DFT results

In the lab, CuCrS2 (R3m) shows a band gap of 0.83 eV (nanostructure, UV-vis-NIR absorption). With GGA-PBEsol, we obtain for CuCrS2 [R3m] (+1% biaxial strain in the (0001) plane) (remark: doubtful: the gap is so narrow that the bands may be crossed or inverted) a calculated bandgap of 0.14 eV. Calculations on antiferrodistortive strontium titanate ((001)-plane biaxial strain: -2%) with AM05+U yield a strain energy of 10.36 meV atom⁻¹ and a direction-averaged in-plane stress σ$_{ip}$ (positive for tension) of -6.767 GPa.